Computed values

1. AlN (P-6m2), P = 3 GPa: r²SCAN atomic volume 8.7 Å³ per atom; vs measured: AlN (P63mc) at ambient pressure: volume = 10.43 Å³/atom (diffraction)
2. WMoS4, sheet: GGA-PBE computed minimum direct energy gap 1.819 eV
3. VS2, sheet, +1.5% uniaxial strain in its plane, at right angles to a shortest lattice vector: revPBE computed band gap 0.00 eV
4. Cd6Se5Te (R3), +1% uniaxial strain parallel to [0001]: LDA atomic volume 28.3 Å³ per atom
5. spinel-type Fe2AlO4: GGA-PBE atomic volume 10.4 Å³ per atom
6. CdHgCu4Si2Se8 (Pm): PET-OMat-S+D3(BJ) (machine-learned potential) bulk elastic modulus 67 GPa
7. Sn2S3Se (P3m1), -3% biaxial strain in the (11-20) plane: PBE+D3(BJ) lattice parameter a 3.638 angstrom, cell length c 11.44 angstrom, mass density 5.114 g cm⁻³, mean nearest-neighbor separation 2.570 angstrom, shortest Se–neighbor distance in the first coordination shell 2.655 angstrom, maximum distance from Se to its first-shell neighbors 2.687 angstrom
8. ZrCo3B2 (P6/mmm): PET-OMat-S (machine-learned potential) atomic volume 10.3 Å³ per atom; vs measured: volume = 10.39 Å³/atom (diffraction)